scheelite-type barium tungstate (space group #88)
functional: PET-OMAD-S (machine-learned potential)
remark: without LO-TO splitting
highest-frequency Γ mode without LO–TO splitting: 910 1/cm
lab value: highest zone-centre phonon 926 cm⁻¹ (scheelite, single crystal, 300 K, Raman scattering)

CdHgSSe (space group #156)
functional: PET-OMAD-S (machine-learned potential)
remark: without LO-TO splitting
highest-frequency Γ mode without LO–TO splitting: 255 1/cm

B3N2P (space group #119)
functional: PET-OMAD-S (machine-learned potential)
remark: without LO-TO splitting
highest-frequency Γ mode without LO–TO splitting: 1013 1/cm

Heusler ScPd2Al (space group Fm-3m), on the lattice of ScPd2Ga
functional: DFT (PBEsol)
remark: without LO-TO splitting
highest-frequency Γ mode without LO–TO splitting: 274 1/cm

lithium fluoride (space group #225)
functional: DFT (PBEsol)
remark: without LO-TO splitting
highest-frequency Γ mode without LO–TO splitting: 315 1/cm
lab value: highest zone-centre phonon 305.2 cm⁻¹

TiSiC2 (space group #156), uniaxial strain ε = +1% along [0001]
functional: DFT (PBEsol)
remark: without LO-TO splitting
highest-frequency Γ mode without LO–TO splitting: 719 1/cm

alpha-gallium, at 10 GPa
functional: DFT (PBEsol)
remark: without LO-TO splitting
highest-frequency Γ mode without LO–TO splitting: 287 1/cm
lab value: Ga (Cmce) at ambient pressure: highest zone-centre phonon 246 cm⁻¹ (Raman scattering)

MgCd2Te3 (space group #119)
functional: DFT (PBEsol)
remark: without LO-TO splitting
highest-frequency Γ mode without LO–TO splitting: 261 1/cm

copper(I) oxide (space group #224), at 10 GPa
functional: DFT (PBEsol)
remark: without LO-TO splitting
highest-frequency Γ mode without LO–TO splitting: 728 1/cm
lab value: Cu2O (cuprite, Pn-3m) at ambient pressure: highest zone-centre phonon 605 cm⁻¹ (single crystal, infrared reflectance with Kramers-Kronig transformation)

delafossite ScCuO2 (space group R-3m), +1% biaxial strain in the (10-10) plane
functional: DFT (PBEsol)
remark: without LO-TO splitting
highest-frequency Γ mode without LO–TO splitting: 674 1/cm

Al3NAs2 (space group #119)
functional: PET-OMAD-S (machine-learned potential)
remark: without LO-TO splitting
highest-frequency Γ mode without LO–TO splitting: 479 1/cm

InAl3As4 (space group #215)
functional: DFT (PBEsol)
remark: without LO-TO splitting
highest-frequency Γ mode without LO–TO splitting: 360 1/cm

zinc-blende indium antimonide (space group #216)
functional: PET-OMAD-S (machine-learned potential)
remark: without LO-TO splitting
highest-frequency Γ mode without LO–TO splitting: 175 1/cm
lab value: highest zone-centre phonon 179.5 cm⁻¹ (300 K, THz-TDS and far-FTIR reflectivity)

Ga2BP3 (space group #156)
functional: PET-MAD-S 1.6 (machine-learned potential)
remark: without LO-TO splitting
highest-frequency Γ mode without LO–TO splitting: 720 1/cm

lead(II) fluoride (space group #225)
functional: DFT (PBE)
remark: without LO-TO splitting
highest-frequency Γ mode without LO–TO splitting: 264 1/cm
lab value: highest zone-centre phonon 257 cm⁻¹ (300 K, Raman scattering)

AlBP2 (space group #160), uniaxial strain ε = +0.8% along [0001]
functional: PET-MAD-S 1.6 (machine-learned potential)
remark: without LO-TO splitting
highest-frequency Γ mode without LO–TO splitting: 701 1/cm

ZrVB2 (space group #123)
functional: DFT (PBEsol)
remark: without LO-TO splitting
highest-frequency Γ mode without LO–TO splitting: 721 1/cm

Cd2HgSSe2 (space group #119)
functional: Stillinger-Weber (force field)
remark: without LO-TO splitting
highest-frequency Γ mode without LO–TO splitting: 367 1/cm

c-silicon, at 2 GPa
functional: DFT (PBEsol)
remark: without LO-TO splitting
highest-frequency Γ mode without LO–TO splitting: 520 1/cm
lab value: Si (diamond cubic, Fd-3m) at ambient pressure: highest zone-centre phonon 520.4 cm⁻¹ (Raman spectroscopy)

Li2PtIn (space group #216)
functional: DFT (PBEsol)
remark: without LO-TO splitting
highest-frequency Γ mode without LO–TO splitting: 382 1/cm

GaAl3N4 (space group #115), uniaxial strain ε = +2% along [001]
functional: PET-OMAD-S (machine-learned potential)
remark: without LO-TO splitting
highest-frequency Γ mode without LO–TO splitting: 805 1/cm

cubic zinc sulphide
functional: DFT (PBEsol)
remark: without LO-TO splitting
highest-frequency Γ mode without LO–TO splitting: 277 1/cm
lab value: highest zone-centre phonon 276.9 cm⁻¹ (inelastic neutron scattering at room temperature)

GaBP2 (space group #115)
functional: DFT (PBEsol)
remark: without LO-TO splitting
highest-frequency Γ mode without LO–TO splitting: 675 1/cm

NbCo2Ga (space group #123)
functional: DFT (PBEsol)
remark: without LO-TO splitting
highest-frequency Γ mode without LO–TO splitting: 258 1/cm